DFT results

Q: What does BKS (force field) give for β-cristobalite silica (I-42d) (+2.25% biaxial strain in the (001) plane) (remark: doubtful)?
A: The V/N is 17.1 Å³/atom.
Experiment gives unstrained SiO2 (P3221) a volume of 12.56 Å³/atom (298 K, diffraction).

Q: What does EAM (force field) give for Al4Cu (I4/mmm)?
A: The V/N is 15.8 Å³/atom.

Q: What does DFT (PBE) give for InAlN2 (P3m1) (-3.6% biaxial strain in the (10-10) plane)?
A: The V/N is 12.8 Å³/atom.

Task: estimate the vdW-DF-cx result for RuIr (P-6m2).
Answer: V/N 13.8 Å³/atom